C6H5BKN3 (P-1): calculated and measured properties

Volume
- calculated, r2SCAN+rVV10: 13.15 Å³/atom
- lab: 13.75 Å³/atom (100 K, diffraction)